{"compound": "In2GaSb3", "space_group": "Imm2", "system": "+0.8% uniaxial strain along [010]", "method": "PBEsol", "longest distance from Sb to its first shell of neighbours [Å]": 2.818, "mean transverse strain [%]": -0.215}
{"compound": "tetragonal Cs₂PbSnBr₆", "space_group": "P4/mmm", "system": "+1.2% biaxial strain in the (110) plane", "method": "PBE+D3", "calculated band gap [eV]": 1.21}
{"compound": "BaSrTi2O6", "space_group": "P4/mmm", "system": "+2.4% biaxial strain in the (100) plane, other dimensions held", "method": "revPBE", "electron effective mass [electron masses]": 0.64}
{"compound": "trigonal Al₄Te₂SeS", "space_group": "P3m1", "method": "MACE-MPA-0+D3(BJ) (machine-learned potential)", "remark": "without LO-TO splitting", "highest zone-center phonon [cm⁻¹]": 402}
{"compound": "hexagonal NaPt₃B", "space_group": "P6/mmm", "experimental value": "a = 5.547, c = 5.504 Å (diffraction)", "method": "r²SCAN", "lattice constant a [Å]": 5.554, "lattice constant c [Å]": 5.541, "density [g/cm³]": 13.89, "mean distance to the nearest neighbour [Å]": 2.273}
{"compound": "monoclinic ordered Ta₁.₅Nb₀.₅O₅", "space_group": "Pm", "system": "+2.4% biaxial strain in the (001) plane", "method": "LDA", "volume [Å³ per atom]": 17.4}
{"compound": "δ-molybdenum mononitride", "space_group": "P6₃mc", "system": "+3% uniaxial strain along [0001]", "experimental value": "unstrained MoN (hexagonal): density 9.2 g/cm³ (298 K); unstrained MoN (hexagonal, N superlattice, P63mc): a = 5.725, c = 5.608 Å", "method": "PBEsol", "lattice constant a [Å]": 5.637, "lattice constant c [Å]": 5.792, "density [g/cm³]": 9.165, "mean distance to the nearest neighbour [Å]": 2.143, "shortest distance from Mo to its first shell of neighbours [Å]": 2.123, "longest distance from Mo to its first shell of neighbours [Å]": 2.237}
{"compound": "trigonal ZrSnTe₄", "space_group": "P3̄m1", "system": "+1% biaxial strain in the (0001) plane", "method": "rVV10", "calculated band gap [eV]": 0.00}
{"compound": "tetragonal Mn₃Zn₂In", "space_group": "P4/mmm", "method": "PET-OMat-S (machine-learned potential)", "elastic constant C44 [GPa]": 76.65}
{"compound": "orthorhombic Zn₃SbAs", "space_group": "Cmme", "system": "at 1.5 GPa", "method": "PBEsol", "lattice constant a [Å]": 7.705, "lattice constant b [Å]": 8.899, "lattice constant c [Å]": 6.218, "density [g/cm³]": 6.120, "mean distance to the nearest neighbour [Å]": 2.532, "mean distance from the Zn site to its 8 nearest neighbours [Å]": 2.817}
{"compound": "hexagonal Co₇Sn₄", "space_group": "P6̄m2", "method": "r²SCAN", "density of states within about 0.4 eV of the Fermi level [states/eV per atom]": 0.927, "spin polarisation near the Fermi level [%]": -63.16, "largest spin moment on one atom [μB]": 1.732}
{"compound": "AgLiMnS2", "space_group": "I-4m2", "method": "PBEsol", "remark": "not the ground state", "density of states within about 0.2 eV of the Fermi level [states/eV per atom]": 0.302, "spin polarisation near the Fermi level [%]": 20.02, "largest spin moment on one atom [μB]": 3.863}